Calculated properties

| Compound | Symmetry | System | Functional | Remark | Result | measured |
|---|---|---|---|---|---|---|
| tetragonal WRu2Cu | P4/mmm, no. 123 | - | DFT-PBEsol | - | electronic DOS in a window of about ±0.2 eV centered on the Fermi energy 1.187 states/eV per atom; Fermi-surface average of vF 3.768 10⁵ m/s; G_VRH 99.11 GPa; Young's modulus (Voigt–Reuss–Hill average) 264.5 GPa; elastic stiffness c11 400.9 GPa; elastic stiffness c12 188.3 GPa | - |
| tetragonal IrSi | P4/nmm, no. 129 | - | OFR2 | - | mean atomic volume 14 Å³/atom | IrSi (Pnma): volume 13.99 Å³/atom (diffraction) |
| CrB-type NiB | - | - | WC | - | calculated Eg 0.0 eV | band gap 0 eV (metallic, no gap) |
| monoclinic CaN6 | P21/m, no. 11 | - | vdW-DF | - | CBM effective mass 1.13 m_e | - |
| trigonal HgZn5S3Te3 | P3m1, no. 156 | - | PET-OMAD-S (machine-learned potential) | - | elastic stiffness c44 18.90 GPa; Poisson's ratio (Voigt–Reuss–Hill average) 0.321; longitudinal acoustic velocity (polycrystalline average) 3.844 km s⁻¹; transverse elastic wave velocity in the polycrystal 1.975 km s⁻¹; θD from elastic constants 227.1 K | - |
| tetragonal CaAuAs | I41md, no. 109 | - | PBEsol+D3(BJ) | doubtful: it includes the strain energy of another functional's geometry | formation energy -0.8 eV per atom | - |
| LaAu4Pd | F-43m | - | DFT-PBEsol | - | lowest zone-center optical phonon frequency (negative if imaginary) 41.89 1/cm; electron-phonon coupling constant λ 0.593; mean free path of electrons at 300 K 4.366 nm | - |
| tetragonal Bi3O4I | P4/mmm, no. 123 | - | DFT (r2SCAN) | - | calculated Eg 1.7 eV | - |
| tetragonal CsLiHgTe2 | I-4m2, no. 119 | - | PET-MAD-S 1.6 (machine-learned potential) | without LO-TO splitting | highest Γ-point phonon frequency 256 1/cm | - |
| orthorhombic HgSe | Pnma, no. 62 | -1.5% equibiaxial strain in (100) | r2SCAN+D3(BJ) | - | lowest zone-center optical phonon frequency (negative if imaginary) 16.48 1/cm | - |
| tetragonal Sc2AlN3 | I4/mmm, no. 139 | +1% equibiaxial strain in (001) | DFT-PBEsol | - | E(ε) − E(0) 2.645 meV/atom; mean biaxial stress (tension positive) 4.090 GPa | - |
| rhombohedral Sn2GeSi | R3m, no. 160 | - | r2SCANh | - | calculated Eg (direct) 0.541 eV | - |
| tetragonal Fe8B3C | P422, no. 89 | - | DFT (r2SCAN) | doubtful | elastic stiffness c44 121.6 GPa; Poisson's ratio (Voigt–Reuss–Hill average) 0.271; longitudinal acoustic velocity (polycrystalline average) 7.471 km s⁻¹; transverse elastic wave velocity in the polycrystal 4.186 km s⁻¹; θD from elastic constants 665.6 K | - |
| cubic FrCsKLaI6 | F-43m, no. 216 | - | hybrid DFT (HSE06) | - | mean atomic volume 55 Å³/atom | - |
| PtAu2 | C2/m | -2.4% uniaxial strain along [100] | DFT-PBEsol | - | mean atomic volume 16 Å³/atom | - |
| Ge4Se2STe | Cmmm | - | hybrid DFT (HSE06) | - | formation energy -0.1 eV per atom | - |